Computed values

According to DFT (r2SCAN), Ag2 Se3 Si1 [Cmc2₁] has a net magnetization of 0.00 μB per atom.

At the DFT (r2SCAN) level, In2 S8 Zn5 [I4̄m2] shows a volumetric mass density of 4.16 g/cm3, a signed distance to the hull of all other phases (positive above) of 27 meV per atom and an atomisation energy per atom of 3.27 eV atom⁻¹.

According to r2SCAN+DMFT at 600 K with a fixed double counting, Fe7 Ir1 [Im3̄m] has a relative resistivity variation (assumed scattering rate 1/τ → 0.1/τ) of 11 %, a S²σ (paramagnetic, DMFT, T = 600 K) of 0.2 μW/(cm K²) and an electronic contribution to the thermal conductivity of the paramagnetic phase at 600 K (DMFT) of 20.2 W/m-K.

According to HSE06, on the structure from r2SCAN+U, of the electrons alone, at long wavelengths, Cr1 O6 Sb1 Sn1 [P4₂nm] has an optical refractive index of 2.049 and a birefringence magnitude of 0.129.

According to r2SCAN+D4, β-V₂O₅ has a G of 44 GPa and a Young's modulus of 106 GPa.

At the DFT (r2SCAN) level, a Ga2 Sc1 Zr2(111) slab [P4/mbm] shows an electron work function of 3.97 eV.

At the r2SCAN+rVV10 level, ordered Hg₀.₂Cd₀.₈Te [R3m] shows a G of 14 GPa and a Young's modulus of 37 GPa.

At the DFT (r2SCAN) level, Dy5 Ru2 Te2 [Cmce] (remark: 4f moments left out) shows a net magnetization of 0.00 μB per atom.

At the DFT (r2SCAN) level, Nb1 Si3 Th1 [P6₃/mmc] shows a plasma energy ħω_p (r2SCAN) of 3.21 eV, a r2SCAN resistivity of a square wire of width 8 nm at 300 K of 29.4 μΩ·cm, a Ziman resistivity ρe-ph at T = 77 K (r²SCAN) of 3.28 μΩ·cm, a Drude relaxation time at 300 K (r2SCAN) of 17.1 fs, a temperature coefficient of the phonon-limited resistivity at 300 K in r2SCAN of 0.397 % per K and a resistivity anisotropy ρ_max/ρ_min (r2SCAN) of 2.05.

According to phonons alone in r2SCAN, at 300 K, Cu1 Pd3 Zr2 [P4mm] has an electron λ_mfp (300 K, r2SCAN, any SOC correction applied) of 18.9 nm and a phonon-limited electrical resistivity at 300 K of 11.26 μΩ·cm.

According to hybrid DFT (HSE06), B4 O7 Sr1 [Pmn2₁] has a computed Eg (direct) of 9.66 eV and a computed band-gap energy (incl. SOC) of 9.30 eV. In the lab, it shows an optical gap of 10.33 eV (orthorhombic Pmn21, optical absorption edge).

At the r2SCAN, from the optical spectrum level, murchisite (Cr₅S₆) [P3̄1c] shows a conduction-electron plasma energy of 1.79 eV.

At the r2SCAN+rVV10 level, the (0001) surface of ilmenite AgSbO3 [R-3] shows a specific surface energy of 0.48 J m-2.

At the DFT (r2SCAN) level, Al1 Fe1 Zr1 [Amm2] shows a G of 79 GPa and a Young's modulus of 195 GPa.

According to r2SCAN+rVV10, ordered Cd₀.₈Zn₀.₂S [R3m] has a mean atomic volume of 23.8 Å^3/atom.

At the Boltzmann equation in r2SCAN+U level, Cr2 O8 Pb1 Se1 [Cmmm] shows a wave-like tunneling fraction of the lattice thermal conductivity at 300 K from the Boltzmann transport equation with r2SCAN+U of 2.00 % and a mean phonon Γ/ω at 300 K (r2SCAN+U BTE) of 1.20 %.

According to DFT (PBEsol), MnP-type CrP has a G of 150 GPa and a Young's modulus of 367 GPa.

At the r2SCAN+U level, ZnMnSi2O6 [P21/c] shows a B0 of 99 GPa.

At the r2SCAN, from the optical spectrum level, Ni2 Rh1 Ta1 [Amm2] shows a conduction-electron plasma energy of 2.08 eV.

According to DFT (r2SCAN), Pd5Al6 [Immm] has a proportion of the positive part of the thermal expansion coefficient α at 300 K cancelled by phonons with Grüneisen parameter γ < 0, from the r2SCAN functional of 0.00 %, a direction-averaged CLTE at 300 K (full QHA with r2SCAN) of 13.3 10⁻⁶/K and an abs(mean αL − 21 × 10⁻⁶/K) at 300 K (r²SCAN) of 8.7 10⁻⁶/K.

According to r2SCAN+rVV10, Bi1 O4 Sc1 [I4₁md] has a mean atomic volume of 12.8 Å^3/atom.

At the r2SCAN+rVV10 level, Bi2 Se4 Sn1 [R3m] shows a G of 20 GPa and a Young's modulus of 49 GPa.

At the HSE06, on the structure from r2SCAN+rVV10 level, Ag1 Al1 S1 Te1 [Cc] shows a high-frequency dielectric constant (HSE06) of 6.22.

According to DFT (r2SCAN), Dy1 Ga4 Ni1 [Cmcm] has a clean-limit λL (r2SCAN, SOC-corrected where applicable) of 49 nm, an intrinsic coherence length ξ0 (r²SCAN, SOC-corrected where applicable) of 1687 nm, a λ⟨ω²⟩ (r2SCAN, with any SOC correction) of 101 meV² and an electron-phonon-coupling-weighted log-average phonon energy of 12.7 meV.

At the Ziman's formula (on r2SCAN's electron-phonon coupling, with PBEsol's spin-orbit correction) level, Lu2 N2 Zr1 [Immm] shows a (1/ρ)(dρ/dT) of the phonon-limited resistivity at 300 K in r2SCAN with any SOC correction of 0.420 % per K.

According to linear response in r2SCAN, As2 Th1 Y1 [I4₁/amd] has an electron-phonon coupling constant of 0.24.

According to DFT (PBEsol), CsCl-type MgRh [Pm-3m] has a B0 of 128 GPa.

According to Boltzmann equation in r2SCAN, O5 Sc2 Si1 [P2₁/c] has a relative coherence contribution to the lattice thermal conductivity at 300 K (BTE, r2SCAN) of 14.61 %, a highest-to-lowest directional ratio of lattice thermal conductivity κl at 300 K obtained by solving the BTE with r2SCAN force constants of 1.73, a lowest directional κL at 300 K (r2SCAN, phonon BTE) of 4.21 W/m-K, a mean ratio of phonon line width to phonon frequency at 300 K (DFT-BTE, r2SCAN) of 2.25 % and a mean phonon thermal conductivity at 300 K calculated with the r2SCAN functional of 5.51 W/m-K. As measured, O5 Sc2 Si1 (monoclinic C2/c) has a thermal conductivity of 7.5 W/(m K) (single crystal, 303 K, undoped).

At the DFT (r2SCAN) level, TiW [Fd-3m] shows a net magnetization of 0.44 μB per atom.

According to Slack's formula on r2SCAN's elastic constants, Ag1 As1 Mo1 O6 [P2₁2₁2₁] has a κL (Slack, 300 K) of 1.0 W/m-K.

At the HSE06+D3 level, La2 S3 [Pnma] shows a formation enthalpy of -2.55 eV atom⁻¹. Experiment gives it a formation enthalpy of -2.4545 eV/atom (rhomb, 298 K).

At the DFT (r2SCAN) level, Ba1 Ca2 O5 Rh1 [Immm] shows a G of 73 GPa and a Young's modulus of 185 GPa.